Simulation summary

- delafossite ScCuO2 (R-3m), Bi substituting for Cu, 1 in 7: mBJ (remark: doubtful: differences from other cells or methods may come from unequal k-meshes, smearings or other settings) largest local spin magnetic moment μ_spin 0.691 μ_B
- NiO₄V (110) (C2/c), 9.0 Å film: DFT-PBEsol largest local spin magnetic moment μ_spin 0.669 μ_B
- Rb2PdSSe (Cmc21), neutral Rb vacancy (9-fold site), 30-atom cell: r²SCAN+D3(BJ)-ATM largest local spin magnetic moment μ_spin 0.112 μ_B
- In₂MnO₈Te (100) (Cmmm), 9.9 Å film: DFT-HSE06 largest local spin magnetic moment μ_spin 2.802 μ_B
- C₂MnO₆ (R3̄), 2D form, 4 layers: DFT (LDA) largest local spin magnetic moment μ_spin 2.689 μ_B
- InGaAl5P7 (R3m), neutral P vacancy (site 4 of 7), 42-atom cell: EV93 largest local spin magnetic moment μ_spin 0.064 μ_B
- O₃RuY (100) (Pnma), 8.7 Å film: DFT-r2SCAN largest local spin magnetic moment μ_spin 0.657 μ_B
- scheelite LuO₄V, Ir substitutional on vanadium (Ir_V), 1 in 4: DFT-r2SCAN (remark: doubtful) largest local spin magnetic moment μ_spin 0.882 μ_B
- CaIrO3-type GeMgO₃, Ru substitutional on Ge (RuGe), 1 in 6: DFT-r2SCAN (remark: doubtful: differences from other cells or methods may come from unequal k-meshes, smearings or other settings) largest local spin magnetic moment μ_spin 1.245 μ_B
- Rb2LiTiCl6 (P-3m1), (10-10) surface, 6.0 Å film: PBEsol+SOC largest local spin magnetic moment μ_spin 0.849 μ_B, magnitude of the largest atomic orbital magnetic moment 0.088 μ_B
- Al₂MnO₈W (Cmmm): rMS-RPBEl largest local spin magnetic moment μ_spin 2.717 μ_B
- IS₁₇Se₃₆ (C2): LC-ωPBE largest local spin magnetic moment μ_spin 0.299 μ_B
- Cl₂Co₂O₃Te (P2₁/m), 2D form, 2 layers: DFT-r2SCAN largest local spin magnetic moment μ_spin 2.589 μ_B
- double perovskite In₂MnNiO₆: DFT-r2SCAN largest local spin magnetic moment μ_spin 2.773 μ_B; vs measured: ordered moment = 3 μB (for Mn, 1.5 K, neutron powder diffraction)
- Ag₃FrRb₂Sb₂ (R3̄m), neutral vacant Fr site (VFr), 32-atom cell: DFT-r2SCAN largest local spin magnetic moment μ_spin 0.054 μ_B
- As₂BaLi₂ (I4/mmm), Mg substitutional on Li (MgLi), 1 in 18: HISS largest local spin magnetic moment μ_spin 0.043 μ_B